First-principles data

Ru₄Rh in P3̄m1, gold substituting for ruthenium (Au(Ru)) (site 4 of 4), dopant: Au, 12.5% by r2SCAN → cell length a 2.719 angstrom, unit-cell parameter c 21.79 angstrom, average distance from the dopant site to its 12 nearest neighbors 2.806 angstrom, relative variation of the volume per atom 3.058 %
Sb₂S₂Te in R3m, atomically thin sheet, 2-layer by rVV10 (remark: doubtful: the gap is so narrow that the bands may be inverted) → reciprocal of the direction-averaged inverse hole effective mass 0.841 mₑ
Ca₅As₄P₄ in C2/m, neutral missing calcium atom (V(Ca)) (site 2 of 3), supercell size: 26 atoms by v2-sregTM → total spin moment m_s of the cell 1.999 μB, largest single-site spin moment (m_max) 0.193 μB
RbK₂Bi in P6̄m2, sodium substituting for potassium (Na(K)) (next to 3 Bi and 6 K), 1 out of 12 by r²SCAN+D3(BJ) → calculated width of the largest electronic gap close to E_F 0.337 eV, calculated HOMO-LUMO gap 0.337 eV
BaMg₂MnSe₄ in P2₁/m, neutral missing manganese atom (V(Mn)), 32-site supercell, all Δμ = 0 relative to the elemental phases by r2SCAN (remark: doubtful: it includes the strain energy of another functional's geometry) → defect formation enthalpy ΔH_f 2.43 eV
Ca₂MnSbO₆ in P2₁/m by PBEsol (remark: not the ground state) → largest single-site spin moment (m_max) 3.310 μB
Au₂Ag₈In in C2/m, (001)-oriented surface, film 12.5 angstroms in thickness by HSE06 → WF 4.11 eV
KLiZnO2 in C2/m, (110) surface, 9.4 Å film by HISS → calculated band gap E_g 3.72 eV
MoRh₄ in I4/m, (110)-oriented surface, film 8.5 angstroms in thickness by r2SCAN → WF 4.47 eV
Rb₂CaNiF₆ in Fm3̄m by LDA → calculated HOMO-LUMO gap 1.176 eV
Zr₂TaFe in P4mm, (110)-oriented surface, film 8.8 angstroms in thickness by HSE06 (remark: doubtful) → WF 3.98 eV
Ge₁₀SiC in Cm, neutral missing germanium atom (V(Ge)) (site 8 of 10), supercell size: 36 atoms by HSE06 → average DOS within approximately ±0.4 eV of the Fermi level 0.129 states/eV per atom
orthorhombic perovskite lanthanum gallate, carbon substituting for oxygen (C(O)) (site 1 of 2), 1 out of 24 by PBEsol+D3(BJ) (remark: doubtful) → calculated width of the largest electronic gap close to E_F 1.503 eV; vs experiment: undoped LaGaO3 (Pnma): band gap = 4.4 eV
MgYPt₂ in P4/mmm, (110)-oriented surface, film 7.3 angstroms in thickness by BLYP (remark: doubtful: it includes the strain energy of another functional's geometry) → surface energy γ 0.79 J/m²
post-titanite CaGe₂O₅, bismuth substituting for calcium (Bi(Ca)), 1 out of 4 by r2SCAN → cell length a 7.406 angstrom, b-axis length 8.407 angstrom, unit-cell parameter c 5.773 angstrom, average distance from the dopant site to its 8 nearest neighbors 2.462 angstrom, relative variation of the volume per atom 3.530 %
Sr₃Au₄Al₂ in C2/m, copper substituting for gold (Cu(Au)) (3-fold site), 1 out of 12 by OFR2 → average DOS within approximately ±0.4 eV of the Fermi level 0.542 states/eV per atom
La₂ScAg in P4mm by MS-B86bl → average DOS within approximately ±0.2 eV of the Fermi level 1.386 states/eV per atom, mean Fermi velocity ⟨v_F⟩ 2.757 10⁵ m/s
gadolinium diboride (GdB₂), film with its surfaces parallel to the (112̄0) planes, ca. 8 Å thick, outermost gadolinium exchanged for yttrium by PBEsol → average DOS within approximately ±0.2 eV of the Fermi level 0.414 states/eV per atom, electron spin polarization in an energy window around E_F -23.90 %, largest single-site spin moment (m_max) 6.990 μB
BaSbAs in P3m1, (11-20) surface, 14.4 Å film by PET-OMAD-S (machine-learned potential) (remark: doubtful) → surface energy γ 0.24 J/m²
TiSnS₃Se, neutral tin antisite on the titanium site (Sn(Ti)) (next to 4 S and 2 Se) in a sheet, supercell size: 36 atoms by GAM (remark: doubtful) → electron affinity (EA) 5.52 eV
KGa₃ in F222 by HISS → calculated width of the largest electronic gap close to E_F 0.650 eV, calculated HOMO-LUMO gap 0.650 eV
MoCoRhCu in I-4m2 by HSE06 → K_0 260 GPa
Sc₂BiSbTe₆ in Cm, neutral scandium self-interstitial (Scᵢ), supercell size: 30 atoms by HSE06+D3(BJ) → calculated HOMO-LUMO gap 0.000 eV
SnGeO₂ in P4/nmm by DD-RSH-CAM → calculated width of the largest electronic gap close to E_F 1.360 eV, calculated HOMO-LUMO gap 1.360 eV
La2Pt3InGa4 in C222, Sn substituting for Ga (site 1 of 3), 1 in 12 by r2SCAN → cell length a 6.191 angstrom, b-axis length 6.185 angstrom, unit-cell parameter c 10.74 angstrom, average distance from the dopant site to its 4 nearest neighbors 2.658 angstrom, relative variation of the volume per atom 1.281 %
Pt2Ni3Cu in P4/mmm by EAM (force field) → K_0 177 GPa
Cu6InO8 in Fm-3m by HSE12 → average DOS within approximately ±0.4 eV of the Fermi level 0.306 states/eV per atom, isotropic shear modulus μ (Hill approximation) 41.28 GPa, Young's modulus (Voigt–Reuss–Hill average) 113.6 GPa, elastic stiffness coefficient c11 210.4 GPa, elastic stiffness coefficient c12 123.2 GPa, elastic stiffness coefficient c44 39.84 GPa
Zr₄AuGa in P4/mcc, (101)-oriented surface, film 8.4 angstroms in thickness by HSE06 (remark: doubtful: it includes the strain energy of another functional's geometry) → surface energy γ 1.64 J/m²
LuTlPo2 in R-3m, (11-20) surface, 8.8 Å film by HSE12s → calculated band gap E_g 1.50 eV
Y₃PtIn₅ in P6̄2m, (101̄0)-oriented surface, film 6.4 angstroms in thickness by r2SCAN (remark: doubtful) → average DOS within approximately ±0.2 eV of the Fermi level 0.844 states/eV per atom
SrSn₂Ge₂ in P3̄m1, (101̄1)-oriented surface, film 10.6 angstroms in thickness by HSE06 → calculated band gap E_g 0.00 eV
CaPtAuAl₂ in P4/nmm, (100)-oriented surface, film 8.6 angstroms in thickness by r2SCAN → ⟨d_NN⟩ 2.623 angstrom, z_max − z_min of the slab's atomic positions 6.938 angstrom, shortest interatomic distance 2.453 angstrom